## In2PSb (P3m1, trigonal)
PET-OMat-S+D3(BJ) (machine-learned potential) results
average volume per atom: 30.2 Å³/atom

## GaInAsSb (R3m, rhombohedral)
DFT (LDA) results
average volume per atom: 27.6 Å³/atom

## TaNO (C2/m, monoclinic)
DFT-PBEsol results
average volume per atom: 13.4 Å³/atom
experiment: volume = 13.51 Å³/atom (diffraction)

## Au2Pt3Ag (C2, monoclinic)
PET-OMat-S (machine-learned potential) results
average volume per atom: 16.6 Å³/atom

## orthorhombic ZnGeN2 (Pna2_1, orthorhombic)
DFT-PBEsol results
average volume per atom: 11.4 Å³/atom
experiment: volume = 11.40 Å³/atom (diffraction)

## wurtzite CdSe
DFT-PBEsol results
average volume per atom: 28.1 Å³/atom
experiment: volume = 28.05 Å³/atom (diffraction)

## PdPt3Sb8 (R-3, rhombohedral)
MACE-MPA-0 (machine-learned potential) results
average volume per atom: 23.5 Å³/atom

## hexagonal close-packed Re
SevenNet-l3i5 (machine-learned potential) results
average volume per atom: 15.1 Å³/atom
experiment: volume = 14.71 Å³/atom (diffraction)

## AlInO3 (R32, rhombohedral)
DFT-PBEsol results
average volume per atom: 10.6 Å³/atom

## hcp Ag
DFT-PBEsol results
average volume per atom: 16.7 Å³/atom
experiment: volume = 17.81 Å³/atom (diffraction)

## Li3Cd (Fm-3m)
DFT-PBEsol results
average volume per atom: 17.8 Å³/atom

## GaBNAs (P-6m2, hexagonal)
PBEsol+D3(BJ) results
average volume per atom: 15.3 Å³/atom

## pyrochlore Ta2Sn2O7
DFT-PBEsol results
average volume per atom: 13.6 Å³/atom
experiment: volume = 13.08 Å³/atom (diffraction)

## MoGeSi (I4mm)
DFT-PBEsol results
average volume per atom: 14.0 Å³/atom

## Ge3Si11C2 (Cm, monoclinic)
DFT-PBEsol results
average volume per atom: 17.7 Å³/atom

## Pt4SiGe (Cmmm, orthorhombic)
DFT-PBEsol results
average volume per atom: 15.9 Å³/atom

## WMoS2Te2 (Cm)
PET-OMat-S+D3(BJ) (machine-learned potential) results
average volume per atom: 21.4 Å³/atom

## TeSe11 (C2)
PET-OMAD-S+D3(BJ) (machine-learned potential) results
remark: doubtful: it relaxed to a cell whose proportions differ from the given one's by over 8%
average volume per atom: 23.0 Å³/atom

## Zn2Li2AsP (P-4m2, tetragonal)
DFT-r2SCAN results
average volume per atom: 16.3 Å³/atom

## FeZr2 (I4/mcm, tetragonal)
DFT-PBEsol results
average volume per atom: 18.0 Å³/atom
experiment: volume = 19.01 Å³/atom (diffraction)

## Al4ZrBaGe4 (P2/m, monoclinic)
MACE-MPA-0 (machine-learned potential) results
average volume per atom: 22.0 Å³/atom

## CuAl2-type NiTa2 (I4/mcm, tetragonal)
EAM (force field) results
average volume per atom: 15.4 Å³/atom
experiment: volume = 15.55 Å³/atom (diffraction)

## SnSiGe2O8 (Immm, orthorhombic)
DFT-r2SCAN results
average volume per atom: 9.6 Å³/atom

## Zn4TeS2Se (Pm, monoclinic)
DFT-PBEsol results
average volume per atom: 22.1 Å³/atom